Computed values

- ordered Ge0.625Si0.375 (space group No. 115), P dopant on a Ge site (site 3 of 3), 1 of 20 replaced: r²SCAN lattice constant a 3.960 Å, lattice constant c 11.01 Å, mean distance from the doped site to its 4 nearest neighbours 2.406 Å, change in volume per atom -0.655 %
- 1T-HfS2: r2SCAN+D3(BJ) lattice constant a 3.633 Å, lattice constant c 5.911 Å; vs experimental value: a = 3.63, c = 5.854 Å (1T)
- Ca3HfZr2N6 (space group No. 12): HSE06 lattice constant a 14.67 Å, lattice constant b 3.293 Å, lattice constant c 6.758 Å, density 5.963 g/cm³, mean distance to the nearest neighbour 2.301 Å, β of the conventional cell 105.4 °
- MoRu4Al3 (space group No. 139), Ir dopant on a Ru site, 1 of 16 replaced: r²SCAN lattice constant a 4.260 Å, lattice constant c 12.04 Å, mean distance from the doped site to its 8 nearest neighbours 2.627 Å, change in volume per atom 0.103 %
- Ti4BN2 (space group No. 63), Se dopant on a B site, 1 of 6 replaced: r²SCAN lattice constant a 3.078 Å, lattice constant b 9.915 Å, lattice constant c 10.26 Å, mean distance from the doped site to its 6 nearest neighbours 2.461 Å, change in volume per atom 1.903 %
- Fe11Si5 (space group No. 221), Ga dopant on a Fe site (next to 8 Fe), 1 of 22 replaced: r²SCAN lattice constant a 5.528 Å, mean distance from the doped site to its 8 nearest neighbours 2.406 Å, change in volume per atom -0.412 %
- TaNbW2S8 (space group No. 187): r2SCAN+D3(BJ) lattice constant a 3.244 Å, lattice constant c 24.56 Å
- γ′-Ni3Al (space group No. 221): r²SCAN lattice constant a 3.527 Å; vs experimental value: a = 3.567 Å (L12, polycrystal, X-ray diffraction)
- Hf2Au8Zn (space group Immm): r²SCAN lattice constant a 4.721 Å, lattice constant b 6.596 Å, lattice constant c 12.73 Å, density 16.73 g/cm³, mean distance to the nearest neighbour 2.702 Å, shortest distance between two atoms 2.538 Å
- Na3ScF6 (space group No. 14), Cd dopant on a Sc site, 1 of 4 replaced: r²SCAN lattice constant a 5.579 Å, lattice constant b 5.802 Å, lattice constant c 9.741 Å, mean distance from the doped site to its 6 nearest neighbours 2.131 Å, change in volume per atom 1.207 %
- ScZn2BiO6 (space group R3), Cu substituting for Zn (site 2 of 2), 1 in 8: r²SCAN lattice constant a 5.316 Å, lattice constant c 14.27 Å, mean distance from the doped site to its 3 nearest neighbours 2.035 Å, change in volume per atom -0.170 %
- IrSn (space group No. 164), Fe dopant on a Sn site, 1 of 18 replaced: r²SCAN lattice constant a 3.970 Å, lattice constant c 5.634 Å, mean distance from the doped site to its 6 nearest neighbours 2.588 Å, change in volume per atom -0.943 %
- SnGe3S2Se2 (space group Cm): r2SCAN+rVV10 lattice constant a 8.955 Å, lattice constant b 7.604 Å, lattice constant c 11.02 Å
- IrCo2Pt (space group No. 129): PBEsol lattice constant a 3.709 Å, lattice constant c 7.314 Å, density 16.67 g/cm³, mean distance to the nearest neighbour 2.534 Å, shortest distance between two atoms 2.504 Å
- gamma-GaSe, Ir dopant on a Ga site (site 2 of 2), 1 of 14 replaced: HSE06+D3 lattice constant a 3.783 Å, lattice constant c 24.34 Å, mean distance from the doped site to its 4 nearest neighbours 2.419 Å, change in volume per atom -0.349 %
- TaSn2PtSe8 (space group Pm): r2SCAN+D3(BJ) lattice constant a 8.842 Å, lattice constant b 3.705 Å, lattice constant c 9.113 Å, density 6.949 g/cm³, mean distance to the nearest neighbour 2.584 Å, β of the conventional cell 94.74 °